Computed values

Calculations on HfSeH2 (space group R3m) ((0001)-plane biaxial strain: -0.75%) with MACE-MPA-0 (machine-learned potential) yield a volume of 11.7 Å3/atom.
With MS0, we obtain for Al5PAsSb3 (space group Imm2) a volume of 26.4 Å3/atom.
With vdW-DF2, we obtain for SrSn2 (space group I41/amd) a volume of 36.8 Å3/atom.
With mBEEF, we obtain for HgSb2 (space group P-3m1) a volume of 28.2 Å3/atom.
With vdW-DF-cx, we obtain for KHBr2 (space group R-3m) a volume of 35.6 Å3/atom.
With DFT (PBEsol), we obtain for Zr4RhGa (space group I422) a volume of 19.3 Å3/atom.
Calculations on KSrCO3F (space group P-6m2) with DFT (r2SCAN) yield a volume of 16.1 Å3/atom. As measured, it has a volume of 16.07 Å³/atom (293 K, diffraction).
With DFT (LDA), we obtain for Cr3Si-type Nb3Os a volume of 16.4 Å3/atom. When it is measured, the volume is 16.93 Å³/atom (diffraction).
Calculations on Ni2AlSi2 (space group P-3m1) with OFR2 yield a volume of 12.5 Å3/atom.
Calculations on CdSe (space group R3m) with DFT (PBEsol) yield a volume of 28.1 Å3/atom. Experiment gives CdSe (P63mc) a volume of 28.05 Å³/atom (diffraction).
With HSE12, we obtain for Ba2NiSbO6 (space group Fm-3m) a volume of 12.7 Å3/atom.
Calculations on ZnIn2Se4 (space group P-42m) ((001)-plane biaxial strain: +2%) with DFT (PBEsol) yield a volume of 26.9 Å3/atom. When unstrained ZnIn2Se4 (I-4) is measured, the volume is 26.60 Å³/atom (diffraction).
Calculations on TiSi2C3 (space group P3m1) ([0001] axis strained uniaxially by -3%) with DFT (PBEsol) yield a volume of 11.0 Å3/atom.
With MS2, we obtain for NbPdGe (space group P63mc) a volume of 15.7 Å3/atom.
With DFT (PBEsol), we obtain for YScAlN3 (space group P3m1) ([1-100] axis strained uniaxially by -0.8%) a volume of 11.2 Å3/atom.
Calculations on MgY3O (space group Pm-3m) with DFT (PBEsol) yield a volume of 21.8 Å3/atom.